Formula & Space group & Case & Theory & Remark & Result & observed \\
\hline
HCdOF & Pmn21 & - & HSE06 & - & calculated lowest direct band-gap energy E_dir 3.755 eV & - \\
C18H14O2Se2 & P-1 & +1.5% biaxial strain in the (001) plane & HSE06+D3 & - & calculated lowest direct band-gap energy E_dir 1.710 eV; strain energy per atom -0.018 meV/atom; ⟨σ_∥⟩ (tension positive) 0.158 GPa & - \\
KCdPS4 & I-4 & - & GW (G0W0@HSE06) & - & calculated lowest direct band-gap energy E_dir 5.200 eV & - \\
C46H26Br6N8O12 & P-1 & pressurized to 1 GPa & HSE06+D3(BJ) & - & calculated lowest direct band-gap energy E_dir 2.240 eV & - \\
SeO2 & Pmc21 & - & HSE06+D3 & - & calculated lowest direct band-gap energy E_dir 5.543 eV & - \\
LiInSi & F-43m & - & HSE06 & - & calculated lowest direct band-gap energy E_dir 1.331 eV & - \\
Cs2HfF4Br2 & C2/m & +1% biaxial strain in the (001) plane & PBEsol & - & calculated lowest direct band-gap energy E_dir 4.997 eV & - \\
BeZn2Te2Se & Cm & - & r2SCAN & - & calculated lowest direct band-gap energy E_dir 1.861 eV & - \\
ordered CsInAs0.75P0.25 & P1 & - & r2SCAN & - & calculated lowest direct band-gap energy E_dir 1.189 eV & - \\
ordered K1.5Na0.5AuAs & Pm & pressurized to 4 GPa & B3LYP & - & calculated lowest direct band-gap energy E_dir 1.976 eV & - \\
ordered In0.375Ga0.125Al0.5Sb0.125As0.875 & Pm & ε_biax = +2.4% in the (100) plane & LDA & doubtful: the gap is so narrow that the bands may be crossed or inverted & calculated lowest direct band-gap energy E_dir 0.020 eV & - \\
hexagonal boron nitride & - & (0001) plane strained biaxially by -4.5%, remaining dimensions unchanged & MS2 & - & calculated lowest direct band-gap energy E_dir 4.392 eV & BN (hexagonal layered, P63/mmc): smallest direct gap = 6.36 eV (film, 300 K, photocurrent excitation spectroscopy) \\